Calculated properties

[PBEsol with the coupling to phonons] LuScS2 (R-3m): Sommerfeld coefficient = 7.61 mJ/(mol K²)
[r²SCAN] bowieite (dirhodium trisulfide): cell volume per atom = 16 Å3/atom; vs experiment: volume = 15.54 Å³/atom (diffraction)
[HSE] Ba2TiSnO6 (Amm2, no. 38): computed bandgap energy = 3.9 eV
[Boltzmann equation in r2SCAN] Zn3ScGaO6 (R3m): off-diagonal share of the lattice thermal conductivity at room temperature from r2SCAN Boltzmann transport = 2 %, average lattice thermal conductivity at room temperature from the Boltzmann transport equation with r2SCAN = 18.97 W/m-K, lattice thermal conductivity anisotropy ratio κ_max/κ_min at room temperature (BTE, r2SCAN) = 2.44, lattice thermal conductivity along the least conductive direction at room temperature (BTE, r2SCAN) = 9.69 W/m-K, average phonon linewidth-to-frequency ratio at room temperature from the Boltzmann transport equation with r2SCAN = 1.4 %, lattice contribution to the thermal conductivity κ_lat (300 K, 20 nm grains, r2SCAN) = 6.1 W/m-K
[r²SCAN] Ba2TiO3(TeO3) (R3m, no. 160): net magnetic moment μ = 0.0 μB per atom
[r²SCAN] LiSnAsTe (Pca2_1, no. 29) (remark: without LO-TO splitting): highest-frequency Γ mode without LO–TO splitting = 331 cm⁻¹
[r²SCAN] L10 PtZn: formation energy from the elements = -0.6 eV/atom
[r2SCAN+rVV10] CaZn2As2 (P-3m1): electron density-of-states effective mass = 0.48 m₀, electron effective mass in the lightest direction = 0.15 m₀, largest principal value of the conduction-band effective mass tensor = 2.50 m₀, energy separation to the next conduction band at the CBM = 0.71 eV, density of states effective mass of holes m_dh = 0.61 m₀, lowest hole effective mass in any crystal direction = 0.27 m₀
[perturbation theory for the dielectric response (r2SCAN)] LiGeBr3 (R3c, no. 161): high-frequency dielectric constant ε_∞ used in the polaron model = 4.16
[PBEsol, Reuss's bound at 300 K] Ni3RuAl4 (Im-3m, no. 229): PBEsol Reuss bulk modulus K_R at room temperature = 176.3 GPa
[HSE] RbNbO3 (R3m): computed bandgap energy = 4.0 eV
[r2SCAN+rVV10] BiPtNbO5 (Pm): hole Fröhlich coupling constant α = 2.59, binding energy of the large hole polaron = 145.2 meV, mean longitudinal optical phonon energy ħω_LO = 53 meV, zero-frequency permittivity ε(0) used in polaron modelling = 23.7